First-principles data

Within DFT-HSE06, Zn4SnSiO8 in F-43m is found to have a calculated band-gap energy of 3.24 eV.

Zn3GaAlSe6 in R3m was studied in rev-vdW-DF2, where its calculated band-gap energy equals 0.00 eV.

Within DFT-PBEsol, Ti6Cd2Cu in Fmmm (under uniaxial strain of +2.25% in the [010] direction, other dimensions fixed) is found to have a calculated band-gap energy of 0.00 eV.

Within evGW@r2SCAN, LiYS2 in P4/mmm is found to have a calculated band-gap energy of 2.27 eV.

Rb4RuO4 in C2/m (+1.12% shear strain between [100] and [010]) was studied in DFT-HSE06, where its calculated band-gap energy equals 1.95 eV.

Within DFT-r2SCAN, ordered PbSe0.5S0.5 in C2/m is found to have a calculated band-gap energy of 0.69 eV. When PbSe0.5S0.5 (alloy, Fm-3m) is measured, the band gap is 0.33 eV (300 K).

ordered Si0.5Ge0.5 in C2/m was studied in HISS, where its calculated band-gap energy equals 1.33 eV. Experiment gives Si0.5Ge0.5 (alloy, amorphous) an optical gap of 1.43 eV (film, hydrogenated a-Si,Ge:H, about 50 at.% Ge, magnetron sputtered, Tauc plot).

KNa2Sb in Fm-3m was studied in AM05, where its calculated band-gap energy equals 0.70 eV. Experimentally, it has a band gap of 1.0 eV (cubic, p-type photocathode).

SrGa2Se2Te2 in Cccm was studied in DFT-HSE06, where its calculated band-gap energy equals 1.85 eV.

ordered GaTe0.5S0.5 in P63mc (at 1 GPa) was studied in DD-r2SCANH, where its calculated band-gap energy equals 1.70 eV.

Ba2TaSnO6 in P4/mmm (-1.5% uniaxial strain along [110]) was studied in r2SCAN+SOC, where its calculated band-gap energy equals 0.00 eV.

Within LC-ωPBE, Hg8S3SeTe4 in P3m1 (on the lattice of Cd8S3SeTe4) is found to have a calculated band-gap energy of 3.94 eV.

Rb3AgI2 in Immm was studied in WC, where its calculated band-gap energy equals 2.14 eV.

TiWMo2Si8 in Pmmm was studied in HSEsol, where its calculated band-gap energy equals 0.00 eV.

Within GLLB-SC, HfSnO4 in Cmmm (under biaxial strain of +1% in the (001) plane, other dimensions fixed) is found to have a calculated band-gap energy of 4.72 eV.

Within r2SCAN+rVV10, CaTi2O5 in C2 is found to have a calculated band-gap energy of 2.48 eV.

CuAl7 in Pmmm (constrained to the AgAl7 lattice) was studied in GAM, where its calculated band-gap energy equals 0.00 eV.

K2H2S in C2/c was studied in DFT-HSE06, where its calculated band-gap energy equals 4.82 eV.

Within DFT (LDA), KCuSe in P63/mmc (remark: doubtful: the gap is so narrow that the bands may be crossed or inverted) is found to have a calculated band-gap energy of 0.06 eV.

Within DFT-HSE06, Na2LaBiTe2S2 in P2/m is found to have a calculated band-gap energy of 2.17 eV.

Mg5C in R-3m was studied in HISS, where its calculated band-gap energy equals 0.00 eV.

Within HSE06+D3, ordered HfS2Br1.5Cl0.5 in P1 is found to have a calculated band-gap energy of 2.57 eV.

BaMg3La2 in P4/mmm (uniaxial strain ε = -3% along [110]) was studied in DFT-HSE06, where its calculated band-gap energy equals 0.00 eV.

Mg2PdAl in P63/mmc was studied in DFT-HSE06, where its calculated band-gap energy equals 0.00 eV.